According to DFT (PBEsol), AlNbO4 in Pnc2 (-1.5% biaxial strain in the (100) plane) has a mean atomic volume of 9.9 Å3/atom.

At the PET-OMat-S (machine-learned potential) level, ScV2N2Br in P-6m2 shows a heat of formation of -0.96 eV per atom.

According to DFT (PBEsol), corundum-type Ga2O3 (+1.2% uniaxial strain along [11-20]) has a mean atomic volume of 9.8 Å3/atom. In experiments on unstrained Ga2O3 (C2/m), the volume is 10.44 Å³/atom (273 K, diffraction).

At the DFT (PBEsol) level, rutile SnO2 in P42/mnm shows a mean atomic volume of 12.2 Å3/atom. Measurements on it find a volume of 11.92 Å³/atom (diffraction).

According to DFT (PBEsol), PtCo in R-3m (on the lattice of RuCo) has a net magnetization of 0.00 Bohr magnetons per atom. Experiment gives unstrained PtCo (CuAu type, P4/mmm) a saturation moment per atom of 1 μB (0 K, ordered state).

At the DFT (PBE) level, a nanosheet of MoW3Te8 shows an E_vac − E_CBM of 3.52 eV.

At the PET-OMat-S (machine-learned potential) level, a nanosheet of GeSe (+3% biaxial strain in its plane) shows a strain-induced change in total energy of 10.49 meV per atom and an average in-plane stress (tensile positive) of 1.188 N/m.

At the DFT (PBE) level, Lu3V3C5 in P63/mmc shows a heat of formation of -0.33 eV per atom.

At the PET-OMat-S (machine-learned potential) level, Pt2CoNi2Al5 in C2/m (+1.6% uniaxial strain along [010], other dimensions held) shows a strain-induced change in total energy of 2.714 meV per atom and a stress along the uniaxial loading direction (positive for tension) of 4.055 GPa.

According to PET-MAD-S 1.6 (machine-learned potential), LiAg2Pb in Fm-3m (on the lattice of LiAg2Sn) has a lowest Γ-point phonon frequency excluding acoustic modes (imaginary reported as negative) of 87.56 1/cm.

At the DFT (PBEsol) level, Ge3Si3N8 in R3 shows a bulk modulus B_0 of 229 GPa.

According to r2SCAN meta-GGA, Na2Mn3GaO8 in C2/c has a largest local spin magnetic moment μ_spin of 3.770 μ_B.

At the GFN1-xTB (tight binding) level, BAs in P63/mmc (+1.5% biaxial strain in the (0001) plane) (remark: without LO-TO splitting) shows a top zone-centre optical mode of 780 1/cm. In the lab, unstrained BAs (zinc blende, F-43m) shows a highest zone-centre phonon of 697.7 cm⁻¹ (single crystal, Raman spectroscopy).

At the LAK level, HfTiN2 in P4/mmm shows a mean atomic volume of 10.9 Å3/atom.

At the DFT (PBEsol) level, B2 WMo in Pm-3m (at 6 GPa) shows a ρ of 15.24 g/cc, an average nearest-neighbor distance ⟨d_NN⟩ of 2.705 Å and a minimum distance from W to any other atom of 2.705 Å.

At the rigid-ion Morse (force field) level, Li8SnO6 in R-3 (+1% biaxial strain in the (10-10) plane) shows a strain-induced change in total energy of 1.077 meV per atom and an avg. in-plane stress (+ = tension) of 1.952 GPa.